DFT results

r2SCAN predicts that Au₂Hf (space group I4/mmm) (NSP calculation) has a volume of 18.4 Å³ per atom.
Measurements on Mo2K2O7 (P-1) find a volume of 15.79 Å³/atom (diffraction). r2SCAN gives Mo₂K₂O₇ (space group Cmce) a volume of 17.1 Å³ per atom.
r2SCAN gives Sn₁₂IrCa₄ (space group Im3̄m) a volume of 26.1 Å³ per atom.
r²SCAN+rVV10 predicts that RuSc₄Cl₆ (space group Pbam) has a volume of 25.0 Å³ per atom.
r²SCAN+rVV10 predicts that TlPo₂ (space group Pnnm) has a volume of 38.4 Å³ per atom.
r2SCAN predicts that BeGaAlSiN4 (space group I-4) has a volume of 9.6 Å³ per atom.
r2SCAN gives Sr2CaFeSi4O12 (space group C2) a volume of 12.4 Å³ per atom.
rev-vdW-DF2 predicts that Ge₃As₂Te₆ (space group R3̄m) has a volume of 27.4 Å³ per atom.
HSE06 predicts that Mg3HgS2Br4 (space group C2/m) has a volume of 27.8 Å³ per atom.
r²SCAN+D4 gives Hf₅Sc₃YGe₈Se₂₄ (space group Cm) a volume of 24.8 Å³ per atom.
r²SCAN+rVV10 gives K2PdTe2 (space group Immm) a volume of 31.9 Å³ per atom.
r2SCAN gives Ti₆CsC₄O₄ (space group P2₁/m) a volume of 12.8 Å³ per atom.
r2SCAN gives Al₈LaSr₃ (space group R3m) a volume of 23.1 Å³ per atom.
Measurements on CoTe2 (Pnnm) find a volume of 21.60 Å³/atom (diffraction). r2SCAN gives CoTe₂ (space group Pbcn) a volume of 22.3 Å³ per atom.
r2SCAN gives PdRu₂ (space group P3̄m1) a volume of 14.0 Å³ per atom.
r2SCAN predicts that Ta₂Ti₄Sr₄NaKN₁₂ (space group P4/nmm) has a volume of 15.0 Å³ per atom.